Computed values

## wolframite-type GaTaO4 (P2/c), Bi substituting for Ta, 1 in 8
PBEsol results
calculated widest gap near the Fermi level: 2.110 eV
calculated gap between filled and empty levels: 2.110 eV
measured: undoped GaTaO4 (P2/c): band gap 4.61 eV (powder, diffuse reflectance)

## double perovskite TaAlSr<sub>2</sub>O<sub>6</sub>, Gd substituting for Ta, substitution level 1/4
HSE06 results
calculated widest gap near the Fermi level: 4.554 eV
calculated gap between filled and empty levels: 0.000 eV
net spin moment of the cell: 5 μB
largest spin moment on one atom: 6.750 μB

## rhombohedral FeLa<sub>2</sub>LiO<sub>6</sub> (No. 148), Lu substituting for La, 12.5% Lu substitution
HSE06 results
remark: not the ground state
calculated widest gap near the Fermi level: 2.677 eV
calculated gap between filled and empty levels: 2.677 eV
net spin moment of the cell: 12 μB
largest spin moment on one atom: 2.707 μB

## monoclinic CuLi<sub>5</sub>O<sub>4</sub> (No. 12)
HSE06 results
remark: doubtful
calculated widest gap near the Fermi level: 2.671 eV